DFT results

monoclinic CoAgBi4 (P2_1/c, No. 14); PBE; density: 10.51 g/cm³; mean distance to the nearest neighbour: 2.646 Å; lattice constant a: 6.913 Å; lattice constant b: 6.897 Å; lattice constant c: 6.659 Å; β of the conventional cell: 93.47 °
cubic Na3CaLaSe4 (P-43m, No. 215); PBEsol; bulk modulus: 34 GPa
rhombohedral CdSnSbBi (R3m, No. 160), +0.75% (0001) biaxial strain; PBE+SOC; density of states within about 0.2 eV of the Fermi level: 0.146 states/eV per atom
GeS, freestanding sheet; PBE (remark: doubtful); lattice constant b: 4.507 Å
Sr2HfTaO6 (I4/m); AM05; formation energy: -3.22 eV per atom
rhombohedral CuGaO2 (R3m, No. 160); PBE; volume: 12.6 Å³ per atom; vs measured: CuGaO2 (R-3m): volume 11.32 Å³/atom (diffraction)
monoclinic HfTa3Si4 (Pm, No. 6); LDA; volume: 15.1 Å³ per atom
trigonal Pb2Sc2Se5 (P-3m1, No. 164); rev-vdW-DF2; volume: 26.4 Å³ per atom
Mg5Cd3S8 (Cmm2); PBEsol; hole mass (harmonic mean over directions): 0.578 m_e; energy relative to the P-4 order: 1.388 meV/atom
rhombohedral ordered In0.5Al0.5P0.5As0.5 (R3m, No. 160); PBEsol; volume: 24.1 Å³ per atom
hexagonal ordered In0.5Ga0.5Se0.5Te0.5 (P-6m2, No. 187); SevenNet-0+D3(BJ) (machine-learned potential); formation energy: -0.36 eV per atom
wurtzite GaAs (P6_3mc, No. 186), uniaxial [0001] strain of +0.75%; MACE-MPA-0+D3(BJ) (machine-learned potential); volume: 23.0 Å³ per atom; vs measured: unstrained GaAs (F-43m): volume 22.59 Å³/atom (diffraction)
PtSSe, sheet, +4.8% biaxial strain in its plane; CHGNet 0.3.0 (machine-learned potential); energy relative to the unstrained cell: 23.33 meV/atom; mean in-plane stress, positive in tension: 2.172 N/m
orthorhombic InAl5Sb6 (C222, No. 21), uniaxial [100] strain of +1.2%; PBEsol; energy relative to the unstrained cell: 0.674 meV/atom; uniaxial stress, positive in tension: 0.615 GPa
HfN (F-43m); MS2; volume: 14.4 Å³ per atom; vs measured: HfN (Fm-3m): volume 11.53 Å³/atom (diffraction)
orthorhombic ordered In0.25Al0.75As (Amm2, No. 38), -0.5% (010) biaxial strain; PBEsol; longest distance from Al to its first shell of neighbours: 2.495 Å; strain normal to the (010) plane: 0.339 %
Tl3AsSe3 (R3m); SevenNet-l3i5 (machine-learned potential); volume: 31.7 Å³ per atom; vs measured: volume 28.50 Å³/atom (diffraction)
rutile GeO2 (P42/mnm); LDA; volume: 9.2 Å³ per atom; vs measured: volume 9.26 Å³/atom (diffraction)
orthorhombic MoW2 (Fmmm, No. 69); LAK (remark: doubtful); mean Fermi velocity: 8.092 10⁵ m/s
cubic Pb2FeNbO6 (Fm-3m, No. 225), external pressure of 5 GPa; PBE; magnetic moment: 0.50 μB per atom
Cd3Zn3S4Se2 (P3m1); Stillinger-Weber (force field) (remark: without LO-TO splitting); highest zone-center phonon: 443 cm⁻¹
monoclinic YIn5N6 (C2/m, No. 12); PET-OMat-S (machine-learned potential); volume: 13.4 Å³ per atom
orthorhombic ordered TiSi0.5Ge0.5O4 (Imm2, No. 44); GW (G₀W₀@PBE); computed band gap: 3.14 eV
PbSn4Te5 (I4/mmm); PBE; volume: 33.8 Å³ per atom
tetragonal ordered Hf0.5Zr0.25Ti0.25Se2 (P-42m, No. 111); HSE03; computed smallest direct gap: 0.810 eV
monoclinic PbIn2O4 (Cc, No. 9); PW91 (remark: doubtful: it includes the strain energy of another functional's geometry); formation energy: -1.32 eV per atom
cubic HfCoSi (F-43m, No. 216), (110) biaxial strain, ε∥ = -2.25%, ε⊥ = 0; PBEsol; mean distance to the nearest neighbour: 2.421 Å; shortest distance from Co to its first shell of neighbours: 2.416 Å; longest distance from Co to its first shell of neighbours: 2.463 Å
rhombohedral ordered In0.2Al0.8As0.6Sb0.4 (R3m, No. 160), in the GaAl4As3Sb2 lattice; PBE; computed smallest direct gap: 0.620 eV
trigonal HfNb2N3 (P-3m1, No. 164); PBEsol (remark: doubtful: it includes the strain energy of another functional's geometry); formation energy: -1.64 eV per atom
ordered GaTe0.25Se0.25S0.5, freestanding sheet; LDA; hole mass (harmonic mean over directions): 0.193 m_e
monoclinic ordered Sc0.75Al0.25N (P2_1/m, No. 11); PBEsol; formation energy: -1.85 eV per atom
Zn2SO4 (P2/c), +1.5% biaxial strain in the (001) plane; PBE+D3(BJ); hole mass (harmonic mean over directions): 0.679 m_e; energy relative to the unstrained cell: 1.252 meV/atom; mean in-plane stress, positive in tension: 1.181 GPa